Computed values

cadmium selenide (CdSe) in P3121 was studied in rMS-RPBEl, where its calculated smallest direct gap equals 0.452 eV. In the lab, CdSe (P63mc) shows a band gap of 1.74 eV (300 K).
intermetallic Co4AgRu5 in P4/mmm (+2% uniaxial deformation along [100]) was studied in GGA-PBEsol (remark: doubtful), where its net magnetic moment equals 0.41 μB per atom.
Sc5PSe4 in I4/m (P = 2 GPa) was studied in r²SCAN, where its volume equals 19.8 Å³ per atom.
scandium telluride (Sc2Te3) in Fddd (P = 1.5 GPa) was studied in GGA-PBEsol, where its volume equals 27.5 Å³ per atom. When Sc2Te3 (Fddd) at ambient pressure is measured, the volume is 29.41 Å³/atom (298 K, diffraction).
Within GGA-PBEsol, intermetallic Ti3V3MoMn in R-3 is found to have a volume of 14.2 Å³ per atom.
Within r²SCAN, intermetallic Au2Ag3 in R-3m is found to have a volume of 17.4 Å³ per atom.
barium tantalum oxide (BaTa4O6) in P4/mmm was studied in GGA-PBEsol, where its lowest optical phonon at the zone centre (negative if imaginary) equals 89.08 cm⁻¹.
NiTiO3 in Pnma was studied in rigid-ion Morse (force field), where its lowest optical phonon at the zone centre (negative if imaginary) equals 55.68 cm⁻¹.
Pd2CuIn in P4/mmm (-1% biaxial strain in the (110) plane) was studied in PET-OMat-S (machine-learned potential), where its volume equals 15.6 Å³ per atom.
Within HSE, beta-MoSi2 in P6222 (-1% uniaxial deformation along [11-20]) is found to have an onset of strong absorption (10 per μm) of 1.714 eV, a reflectance at 589 nm of 50.50 %, a refractive index at 589 nm of 5.671, an extinction coefficient at 589 nm of 1.151, a refractive index at 193 nm of 3.219 and an extinction coefficient at 193 nm of 3.438. As measured, unstrained MoSi2 (I4/mmm) has a refractive index of 4.752 (in the basal plane).
Within WC, intermetallic Ta6CrMo5 in Immm is found to have a density of states within about 0.4 eV of the Fermi level of 0.817 states/eV per atom.
intermetallic ScTiRuIn in P4mm was studied in HSE, where its formation energy equals -0.62 eV per atom.
Within r²SCAN, intermetallic MnRhNiAl in Pmmm is found to have a formation energy of -0.66 eV per atom.
Within GGA-PBEsol, intermetallic CaAuBi in P63mc (biaxially strained by +1.5% in the (0001) plane) is found to have a density of states within about 0.2 eV of the Fermi level of 0.154 states/eV per atom, an energy relative to the unstrained cell of 4.941 meV/atom and a mean in-plane stress, positive in tension of 2.053 GPa.
Within EAM (force field), intermetallic WMoCo in P3m1 is found to have an elastic constant C44 of 47.77 GPa, a Poisson's ratio (Hill average) of 0.357, a longitudinal speed of sound in a polycrystal of 4.088 km/s, a transverse speed of sound in a polycrystal of 1.926 km/s and an elastic Debye temperature of 259.6 K.
Within PET-OMat-S (machine-learned potential), uranium copper silicide (UCu2Si2) in I4/mmm is found to have a shear modulus (Hill average) of 68.24 GPa, a Young's modulus (Hill average) of 172.2 GPa, a Poisson's ratio (Hill average) of 0.262, a longitudinal speed of sound in a polycrystal of 4.859 km/s, a transverse speed of sound in a polycrystal of 2.760 km/s and an elastic Debye temperature of 365.5 K.
Mg2Sb2O7 in C2/m was studied in SevenNet-0 (machine-learned potential), where its volume equals 14.3 Å³ per atom.
In2GaAl2BAs6 in P1 (P1 ordered phase, 55% dissimilar pairs) was studied in GGA-PBEsol, where its energy relative to the Cm order with 30% unlike pairs equals 0.159 meV/atom.
Within EAM (force field), Pd6NiAg in P4/mmm (+0.5% uniaxial strain along [001]) is found to have an energy relative to the unstrained cell of 0.088 meV/atom and a uniaxial stress, positive in tension of 0.388 GPa.
intermetallic Pd2Sn3 in P63/mmc was studied in SevenNet-l3i5 (machine-learned potential), where its volume equals 22.2 Å³ per atom.
Within PET-OMAD-S (machine-learned potential), HgZnSeTe in Pmn21 (+1% uniaxial strain along [100], other dimensions held) is found to have an energy relative to the unstrained cell of 0.609 meV/atom and a uniaxial stress, positive in tension of 0.698 GPa.
Within PBEsol+DMFT, intermetallic FeIr3 in P63/mmc (constrained to the MoIr3 lattice) is found to have a largest lasting moment of a d shell in the paramagnet of 1.707 μB, a largest instantaneous moment of a d shell of 2.401 μB and a mass enhancement of the quasiparticles of 2.066.
MgMnRh2 in R-3m was studied in GGA-PBEsol, where its net magnetic moment equals 0.00 μB per atom.
Within LDA, intermetallic Pt3Zn4 in R-3m (remark: doubtful: it includes the strain energy of another functional's geometry) is found to have a formation energy of -0.37 eV per atom.
magnesium manganese oxide (Mg3MnO4) in Pmmm (biaxially strained by -1.6% in the (010) plane) was studied in LDA, where its net magnetic moment equals 0.00 μB per atom.
Within MACE-MPA-0 (machine-learned potential), TaNbCN in C2/m is found to have a formation energy of -0.81 eV per atom.
Within rSCAN, lithium magnesium chloride (Li2MgCl4) in Cmmm (constrained to the Li2MgBr4 lattice) is found to have a calculated band gap of 5.99 eV.
Within r²SCAN, intermetallic IrPt8 in I4/mmm is found to have a volume of 15.2 Å³ per atom.
Within r2SCAN+D3(BJ), In2H2FBr3 in P3m1 is found to have a formation energy of -0.69 eV per atom.
Within SevenNet-0 (machine-learned potential), intermetallic MnCo4Pt in P2/m is found to have a formation energy of -0.04 eV per atom.
intermetallic FePt3 in I4/mmm was studied in GGA-PBEsol (remark: not the ground state), where its density of states within about 0.4 eV of the Fermi level equals 1.186 states/eV per atom, its largest spin moment on one atom equals 3.085 μB, its magnetocrystalline anisotropy per volume (positive for an easy axis) equals 2.828 MJ/m³ and its orbital moment of the most magnetic element equals 0.102 μB. Measurements on FePt3 (Pm-3m) find an ordered moment of 3.3 μB (for Fe, neutron diffraction). Measurements on FePt3 (chemically disordered, Fm-3m) find a magnetic anisotropy constant of 0.006 MJ/m³ (film, uniaxial Ku, disordered by ion irradiation).
Within r²SCAN, hafnium nickel silicide (HfNi2Si2) in I4/mmm (+1.5% uniaxial deformation along [100]) is found to have a volume of 13.4 Å³ per atom.